Calculated properties

When Mg2YPO6 (Cc) (on the lattice of Mg2YVO6) is calculated with DFT (PBE) (remark: doubtful), the harmonic mean of the directional hole effective masses is 3.456 mₑ.

When Hf5Pt3Si8 (Pm) is calculated with LAK (remark: doubtful: it includes the strain energy of another functional's geometry), the formation enthalpy is -0.55 eV per atom.

We ran DFT (PBE) on TaNb2C3 (Immm) and found that its electronic DOS in a window of about ±0.2 eV centered on the Fermi energy is 0.340 states/eV per atom, its intraband plasma frequency ωp (isotropic average) is 7.063 eV and its direction-averaged ρλ is 8.073 10⁻¹⁶ Ω m².

We ran RPBE on AlN (F-43m) (-2% uniaxial strain along [001]) and found that its theoretical direct band gap is 4.132 eV. In the lab, AlN (F-43m) shows a smallest direct gap of 5.93 eV (film, spectroscopic ellipsometry).

We ran DFT (LDA) on ZrSiC2 (P3m1) (remark: doubtful: it includes the strain energy of another functional's geometry) and found that its formation enthalpy is -0.01 eV per atom.

We ran rev-vdW-DF2 on HfSSe (P3m1) (+6.75% shear strain between [1-100] and [0001]) and found that its strain energy is 4.770 meV atom⁻¹ and its τ is 1.026 GPa.

When Au (Fm-3m) is calculated with SevenNet-l3i5 (machine-learned potential), the G_VRH is 9.85 GPa, the Young's modulus (Voigt–Reuss–Hill average) is 28.87 GPa, the c11 is 154.2 GPa, the c12 is 131.5 GPa, the c44 is 8.96 GPa and the Poisson's ratio (Voigt–Reuss–Hill average) is 0.465. Experimentally, it has a shear modulus of 28 GPa (hard), a Young's modulus of 81 GPa (fcc), a C11 of 186 GPa (fcc), a C12 of 163.8 GPa (single crystal), a C44 of 41.5 GPa (single crystal) and a Poisson's ratio of 0.44 (293 K).

We ran Stillinger-Weber (force field) on Cd2SeTe (R3m) (-3% biaxial strain in the (0001) plane) and found that its atomic volume is 29.5 Å^3/atom.

When cristobalite-type BPO4 (I-4) is calculated with MACE-MPA-0 (machine-learned potential) (remark: without LO-TO splitting), the highest-frequency Γ mode without LO–TO splitting is 1087 1/cm.

When gamma-Mg2SiO4 is calculated with PBEsol+D3(BJ), the low-frequency dielectric constant is 7.7. As measured, Mg2SiO4 (forsterite, orthorhombic, Pnma) has a static permittivity of 6.2.

We ran GLLB-SC on Zr3TiO8 (C222) (-2.25% biaxial strain in the (100) plane) and found that its theoretical VBM–CBM gap is 5.40 eV.

When HfSiN2O (Cc) is calculated with DFT (PBEsol), the theoretical VBM–CBM gap is 3.75 eV.

When Pb3ZrPtS7 (I4mm) is calculated with DFT (r2SCAN) (remark: doubtful: it includes the strain energy of another functional's geometry), the formation enthalpy is -0.65 eV per atom.

We ran DFT (r2SCAN) on RbAu5 (P6/mmm) and found that its calculated density is 13.44 g/cc, its mean nearest-neighbour (NN) spacing is 2.895 Å, its unit-cell parameter a is 5.848 Å and its ⟨d⟩ from the Rb site to its 18 NNs is 3.578 Å. As measured, it has a = 5.76, c = 4.448 Å (diffraction).

We ran rSCAN on CoPdGe2 (Pmn2_1) and found that its electronic DOS in a window of about ±0.2 eV centered on the Fermi energy is 0.339 states/eV per atom.

When trigonal Te (P3_121) is calculated with DFT (LDA), the atomic volume is 31.4 Å^3/atom. As measured, it has a volume of 33.99 Å³/atom (diffraction).

When a sheet of GaTe is calculated with PW91, the ionization energy is 5.35 eV.

When CdPtAgGa (F-43m) (on the lattice of InPtAgGa) is calculated with DFT (PBEsol), the electronic DOS in a window of about ±0.2 eV centered on the Fermi energy is 0.363 states/eV per atom and the average electron speed at the Fermi level is 9.368 10⁵ m/s.

When Hf2Zr2Ni2In5 (P2/m) is calculated with DFT (PBE), the magnetization M is 0.00 μB per atom.

When Ta3Al5 (Pmmm) is calculated with DFT (PBE), the formation enthalpy is -0.22 eV per atom.

We ran DFT (PBEsol) on Pt3PdGe2Si2 (Pm) (+2% biaxial strain in the (001) plane) and found that its atomic volume is 15.7 Å^3/atom.

When SnSi2Ge3 (Imm2) (+1% uniaxial strain along [001]) is calculated with HSE06@PBE, the theoretical direct band gap is 1.168 eV.

We ran DFT (PBEsol) on SrAl2TiO6 (P4/mmm) and found that its atomic volume is 9.8 Å^3/atom.

We ran DFT (r2SCAN) on NiAs-type TiAs (+0.8% biaxial strain in the (0001) plane) and found that its lowest optical-branch frequency at the BZ center (negative for an imaginary mode) is 189.8 1/cm.

We ran DFT (r2SCAN) on Mg3Sb2 (P-3m1) (+1% biaxial strain in the (11-20) plane, other dimensions held) (remark: without LO-TO splitting) and found that its highest-frequency Γ mode without LO–TO splitting is 247 1/cm.

We ran PET-OMat-S (machine-learned potential) on a sheet of TaSe2 and found that its lowest optical-branch frequency at the BZ center (negative for an imaginary mode) is 135.2 1/cm.

We ran MACE-MPA-0 (machine-learned potential) on ZrNiSi2 (Pmn21) (-1% biaxial strain in the (010) plane) and found that its atomic volume is 14.2 Å^3/atom.

When WMoS2Se2 (P3m1) (-2% biaxial strain in the (0001) plane) is calculated with PBE+D3(BJ), the ε⊥ (normal to the (0001) plane) is 0.734 %.

We ran DFT (PBE) on B3 ZrC and found that its Poisson's ratio (Voigt–Reuss–Hill average) is 0.384, its polycrystalline longitudinal sound velocity is 6.123 km s⁻¹, its shear sound speed (polycrystalline) is 2.657 km s⁻¹ and its Debye temperature from elastic wave velocities is 351.7 K. Experiment gives ZrC (Fm-3m) a Poisson's ratio of 0.2 and a longitudinal speed of sound of 8.24 km/s (298 K). Experiment gives ZrC (NaCl type, Fm-3m) a Debye temperature of 617 K (298 K, diffraction, X-ray Debye-Waller factors).

When hcp Cd (P6_3/mmc) (at 8 GPa) is calculated with DFT (PBEsol), the electronic DOS in a window of about ±0.2 eV centered on the Fermi energy is 0.190 states/eV per atom, the average electron speed at the Fermi level is 14.75 10⁵ m/s, the intraband plasma frequency ωp (isotropic average) is 8.214 eV, the ħω_p,ab is 7.550 eV, the intraband plasma frequency ωp (E ∥ c) is 9.403 eV and the direction-averaged ρλ is 11.70 10⁻¹⁶ Ω m².

When MgPbAl4O8 (F-43m) is calculated with DFT (r2SCAN), the lowest optical-branch frequency at the BZ center (negative for an imaginary mode) is 151.5 1/cm.

When NiCo3 (Pm-3m) is calculated with DFT (r2SCAN), the atomic volume is 10.7 Å^3/atom.